Formula; Space group; System; Method; Remark; Result; expt.
PtIrGeSi; Pm; +1.5% biaxial strain in the (010) plane; r2SCAN meta-GGA; -; "density of states within about 0.2 eV of the Fermi energy 0.173 states/eV per atom; strain energy per atom 6.780 meV per atom; avg. in-plane stress (+ = tension) 4.656 GPa"; -
CoPt3Si4Y2; P-4m2; -; DFT (PBEsol); -; "shear sound speed (polycrystalline) 2.514 km s⁻¹; elastic Debye temperature θD 331.4 K"; -
NaSrTiNbO6; F-43m; -; HSE06 hybrid DFT; -; "ρ 4.812 g/cm^3; mean nearest-neighbour (NN) spacing 2.113 Å; cell parameter a 7.827 Å; average distance from the Ti site to its 6 nearest neighbors 1.947 Å"; -
AlMo4TiW2; R3m; +2% [0001] uniaxial strain; r2SCAN meta-GGA; -; mean ε_trans -0.613 %; -
GeSe3; P21/m; -; HSEsol; -; calculated Eg 0.19 eV; GeSe3 (amorphous): optical gap 2.04 eV (film, evaporated, as-deposited, Tauc plot)
low quartz (silica); -; strained +3% in shear between [0001] and [11-20]; DFT (PBEsol); -; "strain energy per atom 1.909 meV per atom; τ 1.573 GPa"; -
Sc5Pt4Li; P4/mmm; -; r2SCAN meta-GGA; -; density of states within about 0.2 eV of the Fermi energy 0.609 states/eV per atom; -
KTaO3; Pm-3m; -2% biaxial strain in the (110) plane; HSE06 hybrid DFT; -; electron effective mass 0.40 m₀; unstrained KTaO3 (perovskite, Pm-3m): electron mass 0.8 m_e (density-of-states, Seebeck coefficient)
Pd2PtB2; C2; -; r2SCAN meta-GGA; -; "cell parameter a 9.081 Å; b-axis length 5.744 Å; c 5.402 Å; ρ 11.74 g/cm^3; mean nearest-neighbour (NN) spacing 2.142 Å; lattice angle β of the conventional cell 120.4 deg"; -
As2V3; P4/m; biaxially strained by -4.5% in the (110) plane; DFT (PBEsol); -; mean atomic volume 13.4 Å³ per atom; unstrained As2V3 (P4/m): volume 14.78 Å³/atom (diffraction)
AuNiSn8; C222; biaxially strained by -3% in the (001) plane; r2SCAN meta-GGA; -; "cell parameter a 6.250 Å; b-axis length 11.21 Å; c 6.584 Å; ρ 8.676 g/cm^3; mean nearest-neighbour (NN) spacing 2.704 Å; minimum first-shell distance around Sn 2.660 Å"; -
CsPt2Rb3Sb4; Amm2; -; DFT (PBEsol); -; mean atomic volume 35.2 Å³ per atom; -
Co3Cu5; P4/mmm; -; r2SCAN meta-GGA; -; formation energy from the elements 0.12 eV per atom; -
C16H11N3; P-1; at 1 GPa; rVV10; doubtful; electron effective mass 5.24 m₀; -
CdHgSe6Te4Zn8; C2; -; r2SCAN meta-GGA; -; formation energy from the elements -0.65 eV per atom; -
AgInSn2Te4; P2/m; -; PET-OMAD-S (machine-learned potential); -; bulk modulus 51 GPa; -
Ag2AlBaSe4; I-42m; -; r2SCAN+SOC; doubtful: it includes the strain energy of another functional's geometry; formation energy from the elements -1.01 eV per atom; -
BaGa2GeZn; C2; -; PET-OMat-S (machine-learned potential); -; bulk modulus 46 GPa; -
Cu2Ni5Ti; I4/mmm; biaxially strained by +1.6% in the (001) plane; r2SCAN+rVV10; doubtful: the average over energy may be far from the value at the Fermi level itself, and can even change the other way; density of states within about 0.2 eV of the Fermi energy 0.670 states/eV per atom; -
AlYZn; Imm2; using the YZnGa cell parameters; r2SCAN meta-GGA; -; "mean nearest-neighbour (NN) spacing 2.699 Å; average distance from the Al site to its 3 nearest neighbors 2.529 Å"; -
Cu2Rh7Sr3; R-3m; at 5 GPa; PET-OMat-S (machine-learned potential); -; mean atomic volume 17.5 Å³ per atom; -
InGaZnO4; R3m; +0.5% biaxial strain in the (10-10) plane; PET-MAD-S 1.6 (machine-learned potential); -; "strain energy per atom 0.475 meV per atom; avg. in-plane stress (+ = tension) 1.276 GPa"; -
C3H6N10O3; P1; at 2 GPa; MACE-MPA-0+D3(BJ) (machine-learned potential); -; mean atomic volume 9.4 Å³ per atom; C3H6N10O3 (P1) at ambient pressure: volume 9.53 Å³/atom (296 K, diffraction)
Au4CdO8Zn; F-43m; -; SevenNet-l3i5 (machine-learned potential); -; formation energy from the elements -0.11 eV per atom; -
BiCs4O5Sb; Cm; -; HSE06+BSE; -; median optical transition energy 6.971 eV; -
Co5Fe2MnPt2; P4mm; -; optB88-vdW; -; "density of states within about 0.2 eV of the Fermi energy 1.005 states/eV per atom; spin polarization near the Fermi level -17.02 %; maximum local spin moment 2.673 μB"; -
Ag2SnGeSi2P6; P1; P1 order with 50% unlike pairs; PET-MAD-S 1.6 (machine-learned potential); -; formation energy from the elements -0.07 eV per atom; -
BaCu2S2; I4/mmm; -1.5% [110] uniaxial strain; vdW-DF-cx; -; calculated Eg 0.42 eV; unstrained BaCu2S2 (phase not stated): band gap 2.3 eV
GeTiZr; P-62m; at 5 GPa; r2SCAN meta-GGA; -; volume strain εV -3.633 %; -
C4N5S3; P-1; +2% uniaxial strain along [010]; rVV10; -; "density of states within about 0.4 eV of the Fermi energy 0.184 states/eV per atom; strain energy per atom 0.376 meV per atom; longitudinal stress in uniaxial tension (+) or compression (−) 0.469 GPa"; -
AlAuPtSc; F-43m; -; DFT (PBEsol); -; mean atomic volume 16.5 Å³ per atom; -
Ti2RuNi2Pt5; P4/mmm; -; DFT (PBEsol); -; calculated Eg 0.00 eV; -